DFT results

| Compound | Space group | System | Theory | Volume per atom [A^3/atom] | experimental value |
|---|---|---|---|---|---|
| fcc iridium | - | under 12 GPa | MEAM (force field) | 13.7 | Ir (Fm-3m) at ambient pressure: volume = 14.15 Å³/atom (diffraction) |
| YPd2Si2 | I4/mmm | - | LDA | 16.3 | - |
| zinc-blende cadmium telluride | - | +1.6% [110] uniaxial strain | r²SCAN+D3(BJ) | 34.8 | unstrained CdTe (F-43m): volume = 34.01 Å³/atom (diffraction) |
| Mg₃O₄Zn | Pm-3m, no. 221 | - | PBEsol | 9.5 | - |
| rock-salt SrTe | Fm-3m | - | optB88-vdW | 37.4 | - |
| B2NAs | P-4m2 | +3% uniaxial strain along [110] | revPBE | 9.9 | - |
| Sc3PbC | Pm-3m | - | PBEsol | 18.3 | - |
| AsNaZn | P4/nmm, no. 129 | under biaxial strain of -2.25% in the (001) plane | PET-MAD-S 1.6+D3(BJ) (machine-learned potential) | 18.8 | - |
| Cr3Si-type AlMo₃ | - | under 12 GPa | MACE-MPA-0 (machine-learned potential) | 14.7 | - |
| rock-salt NbC | Fm-3m | at 5 GPa | PBE | 11.3 | NbC (Fm-3m) at ambient pressure: volume = 11.16 Å³/atom (diffraction) |
| antiperovskite InNNi₃ | - | - | TPSS | 11.4 | - |
| TaV₃ | Fm-3m, no. 225 | - | PBE | 14.7 | - |
| wurtzite aluminum nitride | P6₃mc, no. 186 | under biaxial strain of +2% in the (0001) plane | PBEsol | 10.8 | unstrained AlN (P63mc): volume = 10.43 Å³/atom (diffraction) |
| hexagonal close-packed silver | - | - | PET-MAD-S 1.6 (machine-learned potential) | 17.5 | volume = 17.81 Å³/atom (diffraction) |
| yttrium phosphide | Fm-3m, no. 225 | - | PBEsol | 22.0 | volume = 22.57 Å³/atom (diffraction) |
| MoN₂Ti | P-6m2, no. 187 | - | PBEsol | 9.7 | - |
| palladium ditelluride | P-3m1, no. 164 | - | SevenNet-0 (machine-learned potential) | 25.6 | volume = 23.90 Å³/atom (113 K, diffraction) |
| C₂MoW | Pmc2₁, no. 26 | superlattice with 2/2 periodicity | r2SCAN | 10.4 | - |
| ruthenium dioxide | P4₂/mnm, no. 136 | under biaxial strain of +1.5% in the (001) plane | r2SCAN | 10.6 | unstrained RuO2 (P42/mnm): volume = 10.46 Å³/atom (diffraction) |
| MgBeSe2 | P3m1 | - | MS2 | 21.5 | - |
| cadmium germanium nitride | R-3m, no. 166 | - | PBE | 11.4 | - |
| cubic titanium carbide | - | under biaxial strain of +2.4% in the (001) plane | PBEsol | 10.3 | unstrained TiC (Fm-3m): volume = 10.13 Å³/atom (diffraction) |
| NbSiTa | P3m1, no. 156 | - | PBEsol | 17.2 | - |
| diamond (carbon) | - | - | PBE | 5.7 | volume = 5.67 Å³/atom (323 K, diffraction) |